Benchmark for Bi2O(SO4)2 (P-1)

### Volume
| source | value | notes |
|---|---|---|
| r2SCAN | 13.7 Å³/atom | calculated |
| expt. | 13.49 Å³/atom | diffraction |